At the PBEsol level, RbCdScTe3 (space group Cmcm) shows a density of 5.30 g/cm³. At the r²SCAN level, BiPaO4 (space group R-3m) shows a density of 10.12 g/cm³, an energy above competing phases of -55 meV/atom and a cohesive energy of 6.18 eV/atom. According to HSE06, of the electrons alone, at long wavelengths, Cs2LiYF6 (space group Fm-3m) has a birefringence of 0.000 and a refractive index of 1.500. According to r²SCAN, Ca2Ga2O2Se3 (space group P-3m1) has a mean screening shift of Se 3d5/2 of 0.59 eV. At the r²SCAN level, HfCoGe (space group P-62m) shows a formation energy of -0.63 eV/atom. At the r²SCAN, from the optical spectrum level, CaPtB (space group P-6m2) shows a plasma energy of the free electrons of 6.73 eV. According to rev-vdW-DF2, ordered LuOI0.5Br0.5 (space group Pmm2) has a formation energy of -2.81 eV/atom. At the r²SCAN+rVV10 level, hydrophilite (CaCl2) shows a volume of 27.4 Å³/atom. In the lab, it shows a volume of 28.09 Å³/atom (diffraction). According to optB86b-vdW, Ba3Cu2S2F4 (space group I4/mmm) has a volume of 19.0 Å³/atom. At the r²SCAN level, Li6Si2O7 (space group P-421m) shows a density of 2.44 g/cm³ and a cohesive energy of 5.19 eV/atom. According to r²SCAN+rVV10, Tl2SeO3 (space group C2) has a density-of-states mass of the electrons of 5.81 mₑ, an electron mass in the lightest direction of 1.64 mₑ, an electron mass in the heaviest direction of 2.67 mₑ, an electrons' distance to the next band at their edge of 0.31 eV, a density-of-states mass of the holes of 5.58 mₑ and a hole mass in the lightest direction of 1.12 mₑ. At the r²SCAN level, KCa2YO4 (space group Fmm2) shows a magnetic moment of 0.00 μB/atom. At the Boltzmann equation in PET-MAD, on a structure that the potential relaxed and DFT didn't level, Cd2Ge3O8 (space group C2/m) (temperature: 300) shows a mean lattice thermal conductivity at 300 K by the Boltzmann equation in a learned potential of 7.11 W/(m K), a lattice thermal conductivity in its best direction at 300 K by the Boltzmann equation in a learned potential of 8.94 W/(m K), a lattice thermal conductivity in its worst direction at 300 K by the Boltzmann equation in a learned potential of 6.02 W/(m K), a ratio of the best direction's lattice thermal conductivity to the worst's at 300 K by the Boltzmann equation in a learned potential of 1.49, a mean lattice thermal conductivity with one isotope of each element at 300 K by the Boltzmann equation in a learned potential of 7.21 W/(m K) and a mean width of the phonons, as a share of their frequency, at 300 K by the Boltzmann equation in a learned potential of 2.1 %. At the r²SCAN level, BAsO3 (space group Cc) shows a formation energy of -1.88 eV/atom. According to r²SCAN+rVV10, LiBiSe2 (space group I41/amd) has a lowest optical vibration of -26 cm⁻¹ and a highest vibration at Γ, with the longitudinal shift of 255 cm⁻¹. According to HSE06, CaAlAcO4 (space group I4mm) has a calculated band gap of 4.48 eV. According to r²SCAN+D4, ZnCl2 (space group I-42d) has a volume of 24.6 Å³/atom. In the lab, ZnCl2 (P21/c) shows a volume of 25.10 Å³/atom (diffraction). At the r²SCAN level, SrPt2Si2 (space group I4/mmm) shows a share of sunlight that a flat surface absorbs of 36 %, a plasmonic quality −ε1/ε2 at 800 nm of 1.38, a reflectance at 800 nm of 76 %, a transmittance of daylight through a film 10 nm thick of 48 %, a contrast of the reflectance between polarisations at 800 nm of 0 points and a ratio of the second-greatest to the greatest of the three principal plasma energies of 1. According to HSE06, Li2TiO3 (space group Imm2) has a calculated least direct gap of 4.48 eV, a density of 3.54 g/cm³ and an energy above competing phases of 20 meV/atom. In experiments on Li2TiO3 (C2/c), the density is 3.43 g/cm³. According to r²SCAN+D4, alpha-CuAlCl4 has a calculated least direct gap of 3.27 eV. As measured, CuAlCl4 (P-42c) has an optical gap of 4.3 eV (powder, diffuse reflectance edge). At the r²SCAN level, Na3VS4 (space group I-43m) (remark: without LO-TO splitting) shows a highest zone-center phonon of 455 cm-1. According to strained cells' levels (r²SCAN, without spin-orbit coupling), YMgCBr (space group P-3m1) (temperature: 300, bands: hse06, carriers: electrons, doping: 19) has an electrons' deformation potential of 2.3 eV. According to Boltzmann equation in PET-MAD, on a structure that the potential relaxed and DFT didn't, K2CaNb4O8 (space group P21/m) (temperature: 300) has a share of the lattice thermal conductivity that is tunnelling between modes at 300 K by the Boltzmann equation in a learned potential of 3 %, a share of the heat-carrying phonons' scattering that is by four-phonon collisions at 300 K by the Boltzmann equation in a learned potential of 6 % and a free path beyond which half of the heat is carried at 300 K by the Boltzmann equation in a learned potential of 41.0 nm. According to r²SCAN+rVV10, Sn3Se2S4 (space group C2/m) has a density of 4.89 g/cm³, an energy above competing phases of 4 meV/atom and a cohesive energy of 3.61 eV/atom. According to r²SCAN, CaPb2F6 (space group Immm) has a volume of 16.0 Å³/atom. At the r²SCAN+rVV10 with independent particles and HSE06's gap, where absorption reaches 1 per μm level, ilmenite-type TiSnO3 (remark: by direct transitions alone, 0.48 eV above the indirect gap) shows a photon energy at which absorption reaches 1 per μm of 2.37 eV. At the r²SCAN+rVV10 level, ordered CdSn0.5Si0.5As2 (space group I-4) shows a density of 5.41 g/cm³, an energy above competing phases of 2 meV/atom and a cohesive energy of 3.08 eV/atom. According to r²SCAN+rVV10, LaCl (space group R-3m) has a formation energy of -1.82 eV/atom. At the r²SCAN level, SrZn2O3 (space group Cmc21) shows a volume of 14.2 Å³/atom. At the vdW-DF3-opt2 level, Zr2NbMoCl2 (space group P4mm) shows a formation energy of -0.79 eV/atom. According to r²SCAN+rVV10, Ca2AlSiI (space group R3m) has a volume of 26.7 Å³/atom. At the r²SCAN level, PbUO2F6 (space group R-3) shows a volume of 14.3 Å³/atom.